Ir₄Nb₃HfCa₂ (space group C222, #21) (at a pressure of 2 GPa) was studied in r²SCAN, where its volume equals 20.6 Å³ per atom.
Al5Sb3Se3 (space group Pmm2) was studied in r²SCAN+D4, where its hole mass (harmonic mean over directions) equals 0.285 m_e.
Within r²SCAN, Ta2Ni5Pd5 (space group Pmmm) (-1% uniaxial strain along [010]) is found to have a volume of 13.4 Å³ per atom.
Within SCAN+rVV10, CsRb2IrO4 (space group I-4m2) is found to have a mean electron mass of 1.33 electron masses.
Within r²SCAN, Cu2HgIn2Se5 (space group Cm) is found to have a bulk modulus of 58 GPa.
HgBeGeSe₄ (space group I4̄, #82) was studied in GGA-PBEsol, where its energy of formation equals -0.37 eV per atom.
Within PET-OMAD-S (machine-learned potential), Ge3Si2C (space group P3m1) is found to have a volume of 18.0 Å³ per atom.
Within r²SCAN, PdTiS₂ (space group P6̄m2, #187) is found to have an elastic constant C13 of 61.55 GPa, an elastic constant C33 of 387.8 GPa, an elastic constant C44 of 14.42 GPa, a Poisson's ratio (Hill average) of 0.343, a longitudinal speed of sound in a polycrystal of 5.303 km/s and a transverse speed of sound in a polycrystal of 2.590 km/s.
CO₂ (space group Pnma, #62) (at a pressure of 3 GPa) was studied in r²SCAN+D3(BJ), where its volume equals 11.7 Å³ per atom. As measured, CO2 (Pa-3) at ambient pressure has a volume of 14.82 Å³/atom (150 K, diffraction).
Within r²SCAN, Ca₄O₃ (space group R3̄m, #166) (at a pressure of 4 GPa) is found to have a volume of 16.2 Å³ per atom.
Within r²SCAN+D3(BJ), C₂₄H₂₈N₂O₄ (space group C2/c, #15) is found to have a mean electron mass of 1.81 electron masses.
Within HSE06+D3(BJ), GaAlO3 (space group Cmc21) is found to have a calculated band gap of 4.96 eV. In the lab, GaAlO3 (alloy, R-3c) shows a band gap of 6.45 eV (film, XPS energy-loss onset).